First-principles data

DFT (PBEsol) gives Si (space group P42/mnm) a strong-absorption onset (α = 10 μm⁻¹) of 1.934 eV, a reflectance at 589 nm of 41.67 %, a n(589 nm) of 4.533, an imaginary refractive index (589 nm) of 0.685, a n(193 nm) of 0.841 and an imaginary refractive index (193 nm) of 2.663. Experimentally, Si (Fd-3m) has a refractive index of 3.42 (at 4000 nm).
MS1 predicts that Ga4Al3In3P4Sb6 (space group Cm) (at 1.5 GPa) has a calculated lowest direct bandgap of 0.377 eV.
r2SCAN meta-GGA gives trigonal Fe5NiRh4 (space group P3m1) a mass density of 9.698 g/cc, an average nearest-neighbor distance of 2.577 Å, a lattice constant a of 2.646 Å, a lattice constant c of 21.17 Å and a Fe-site bond length averaged over the 12 nearest neighbours of 2.620 Å.
PET-OMat-S (machine-learned potential) gives tetragonal PtS (space group P42/m) (strained +2.25% in shear between [100] and [001]) an E(ε) − E(0) of 1.352 meV per atom and a shear stress τ of 1.105 GPa.
PBEsol+DMFT gives TiSe2 (space group P63mc) (-3% biaxial strain in the (0001) plane, other dimensions held) a largest lasting magnetic moment of any d shell in the paramagnetic regime of 0.060 Bohr magnetons, a highest instantaneous on-site magnetic moment of the d electrons of 1.491 Bohr magnetons and a quasiparticle mass enhancement factor m*/m_b of 1.105.
r2SCAN meta-GGA predicts that monoclinic Ti6C5Se (space group C2/m) has a density of states N(E) averaged over approximately E_F ± 0.4 eV of 0.300 states/eV per atom.
r2SCAN meta-GGA gives Al2Ti5C3 MAX phase (under uniaxial strain of +1% in the [11-20] direction) a density of states N(E) averaged over approximately E_F ± 0.2 eV of 0.317 states/eV per atom, an E(ε) − E(0) of 1.315 meV per atom and a stress along the uniaxial loading direction (positive for tension) of 3.195 GPa.
r2SCAN meta-GGA predicts that monoclinic CaOF (space group C2/m) (under biaxial strain of +1.2% in the (001) plane) has an average volume per atom of 13.2 Å3/atom.
MACE-MPA-0 (machine-learned potential) gives tetragonal Cu5Li4 (space group I4/mmm) an average volume per atom of 12.9 Å3/atom.
WC gives MgSnH6 (space group P312) (remark: doubtful) a harmonic average of the effective mass of holes over crystal directions of 0.800 m_e.
LDA (VWN) predicts that rhombohedral Sc4Pb2BaO9 (space group R-3m) has a calculated lowest direct bandgap of 2.156 eV.
WC predicts that rhombohedral Sn2NiCu2Ag3 (space group R3m) has a density of states N(E) averaged over approximately E_F ± 0.2 eV of 0.341 states/eV per atom.
DFT-LDA predicts that delta′-NbN (P = 1.5 GPa, initial structure type NiAs) has a density of states N(E) averaged over approximately E_F ± 0.2 eV of 0.299 states/eV per atom and an average Fermi velocity of 4.623 10⁵ m/s.
r2SCAN meta-GGA gives FeRhCu (space group P4/nmm) (on the lattice of FeRhPd) a total magnetic moment per atom of 1.14 Bohr magnetons per atom.
DFT-LDA gives monoclinic Si4H8N2S2 (space group C2/c) a calculated lowest direct bandgap of 3.272 eV.
DFT-LDA gives orthorhombic YGe2 (space group Cmcm) a density of states N(E) averaged over approximately E_F ± 0.2 eV of 0.452 states/eV per atom.
r2SCAN meta-GGA predicts that triclinic Co2Gd2B3C (space group P1) has a total magnetic moment per atom of 1.83 Bohr magnetons per atom.
HSE12 gives orthorhombic Mo2Zr3HfSi4 (space group Amm2) ((001) biaxial strain, ε_∥ = +2%, ε_⊥ = 0) a calculated band gap E_g of 0.00 eV.
r2SCAN meta-GGA gives tetragonal NiPtCoCu3 (space group P4mm) a density of states N(E) averaged over approximately E_F ± 0.2 eV of 0.705 states/eV per atom, a spin polarisation near the Fermi level of -43.75 % and a max. atomic spin moment m_s of 1.943 Bohr magnetons.
r2SCAN meta-GGA predicts that tetragonal ZnBiSbO (space group P4/nmm) (cell parameters taken from YZnSbO) has a density of states N(E) averaged over approximately E_F ± 0.2 eV of 0.132 states/eV per atom.
PET-MAD-S 1.6 (machine-learned potential) predicts that orthorhombic Cu4CaP2 (space group Cmmm) (remark: without LO-TO splitting) has a top zone-centre optical mode of 327 cm^-1.
DFT (PBEsol) predicts that rhombohedral TiV4C5 (space group R-3m) (under biaxial strain of +2% in the (0001) plane) has a density of states N(E) averaged over approximately E_F ± 0.2 eV of 0.417 states/eV per atom, an E(ε) − E(0) of 14.22 meV per atom and a mean in-plane stress σ_∥ (positive = tensile) of 12.26 GPa.
HSE12s predicts that orthorhombic Zn4Pd3CuBa2 (space group C222) has a density of states N(E) averaged over approximately E_F ± 0.2 eV of 0.389 states/eV per atom.
HSE06 hybrid DFT gives Sr3Nb2O8 (space group R-3m) an average electron effective mass of 0.44 m_e.
DFT (PBEsol) predicts that hexagonal Bi2Ge3O9 (space group P63/m) (under biaxial strain of +1.5% in the (0001) plane) has an average volume per atom of 15.1 Å3/atom. In experiments on unstrained Bi2Ge3O9 (P63/m), the volume is 14.86 Å³/atom (diffraction).
r2SCAN meta-GGA gives Hf3ZrIn2C2 (space group P-3m1) (P-3m1 order with 17% unlike pairs) a density of states N(E) averaged over approximately E_F ± 0.4 eV of 0.275 states/eV per atom and a total-energy difference E − E(ordered P3m1) of 0.006 meV per atom.
AM05 gives LiCd2GaSe3S (space group Cc) (remark: doubtful: it includes the strain energy of another functional's geometry) an energy measured from that of the Cm ordering with an unlike-pair fraction of 67% of 38.55 meV per atom.
rSCAN predicts that trigonal ZnCdMg2O4 (space group P3m1) has a harmonic average of the effective mass of holes over crystal directions of 1.093 m_e.
SOGGA predicts that tetragonal SnIrBa (space group P4/nmm) (cell parameters taken from BaIrGe) (remark: doubtful: it relaxed to a cell whose proportions differ from the given one's by over 8%) has a density of states N(E) averaged over approximately E_F ± 0.2 eV of 0.869 states/eV per atom.
r2SCAN+rVV10 predicts that orthorhombic Sn8PdNi (space group C222) has a density of states N(E) averaged over approximately E_F ± 0.2 eV of 0.346 states/eV per atom.
DFT (PBEsol) predicts that tetragonal SnCuMn (space group I4mm) (8 GPa) has a density of states N(E) averaged over approximately E_F ± 0.2 eV of 0.836 states/eV per atom, an average Fermi velocity of 2.766 10⁵ m/s, a spin polarisation near the Fermi level of -63.17 % and a max. atomic spin moment m_s of 2.872 Bohr magnetons.
SCAN gives TaAg (space group Pm-3m) (on the lattice of TaRu) a calculated band gap E_g of 0.00 eV.